compound  space group  case  method  remark  result  measured
Na4TeO5  I4  on the lattice of Ag4TeO5  HSE  -  calculated energy gap 3.35 eV  -
Ti3VCrN5  #160  -  PET-OMat-S (machine-learned potential)  -  min. optical phonon freq. at Γ (imag. as negative) 113.7 cm⁻¹  -
Ga3Al3Sb2PAs3  Cm  +3% uniaxial strain along [100], other dimensions held  HSE  -  me* 0.22 m_e  -
Zr2CrAg  #123  -  GGA-PBEsol  -  DOS within ~0.2 eV of EF 1.026 states/eV per atom; ⟨vF⟩ 3.068 10⁵ m/s  -
UCoP2  P4/nmm  -  r²SCAN  -  calculated energy gap 0.00 eV  -
YLu5Ru4Ni2  I4/mmm  at 1.5 GPa  r²SCAN  -  length of lattice vector a 4.701 angstrom; c 19.54 angstrom; theoretical density 11.43 g/cm^3; mean nearest-neighbour distance 2.835 angstrom; distance from lutetium to the closest atom in its first coordination shell 2.810 angstrom; longest Lu–X distance (X = first-shell neighbor) 3.324 angstrom  -
ZrRu5Si4  #123  -  HSE  -  volume per atom 13.1 Å3/atom  -
TaNb5P6  #38  -  r²SCAN  -  volume per atom 15.9 Å3/atom  -
PbCd2ZnSe4  #8  -  MACE-MPA-0 (machine-learned potential)  without LO-TO splitting  highest phonon wavenumber at q = 0 (without LO–TO splitting) 191 cm⁻¹  -
Co2PtIr2Al3  #25  -  MACE-MPA-0 (machine-learned potential)  -  volume per atom 13.4 Å3/atom  -
Ca3NiMnO6  #167  under biaxial strain of -1.2% in the (11-20) plane  TASK  not the ground state  largest atomic spin magnetic moment 2.963 μB  unstrained Ca3NiMnO6 (R-3c): ordered moment 2.2 μB (for Mn, neutron powder diffraction)
ordered In0.8Al0.2Sb  #166  -  GGA-PBEsol  -  E_f 0.01 eV per atom  -
Zr3V2Se10  #12  -  HSE06+D3(BJ)  -  calculated energy gap 0.00 eV  -
CdNbF6  #225  -  PET-MAD-S 1.6 (machine-learned potential)  -  volume per atom 18.6 Å3/atom  -
AcCd2BiO6  #146  under biaxial strain of -3.6% in the (0001) plane  HSEsol  -  calculated smallest direct gap 2.350 eV  -
Sr2Ni3Sb4  #115  -  GGA-PBEsol  -  volume per atom 22.5 Å3/atom  -
L12 zirconium trialuminide  -  -  r²SCAN  -  bulk modulus 112 GPa  -
ordered Sn0.1Si0.4Ge0.5  #44  +4.5% [100]/[001] shear strain  GGA-PBEsol  -  strain energy 8.733 meV/atom; shear stress 2.739 GPa  -
CsNa2NbO4  I-42m  -  HSE  -  calculated energy gap 5.44 eV  -
ScPt5P  #123  -  GGA-PBEsol  -  elastic stiffness constant C33 380.8 GPa; elastic stiffness constant C44 68.29 GPa; Poisson's ratio from the Hill-averaged bulk and shear moduli 0.337; polycrystalline longitudinal sound velocity 4.620 km/s; transverse acoustic velocity vT in polycrystalline form 2.292 km/s; Debye temperature derived from elastic moduli 308.7 K  -
Pt3AuZn4  #123  -  r²SCAN  -  length of lattice vector a 2.872 angstrom; c 14.15 angstrom; theoretical density 14.86 g/cm^3; mean nearest-neighbour distance 2.669 angstrom; distance from zinc to the closest atom in its first coordination shell 2.644 angstrom; longest Zn–X distance (X = first-shell neighbor) 2.872 angstrom  -
Ca3FeNb2O9  P-3m1  -  HSE  -  largest atomic spin magnetic moment 3.638 μB  -
Sb2InSn  #65  -  optB86b-vdW  -  DOS within ~0.4 eV of EF 0.531 states/eV per atom  -
Sr4Sn3O10  #139  under biaxial strain of +1.6% in the (100) plane  r²SCAN  -  orientationally averaged effective hole mass (harmonic average) 1.309 m_e; strain energy 6.467 meV/atom; average in-plane normal stress (+ tensile, − compressive) 4.758 GPa  -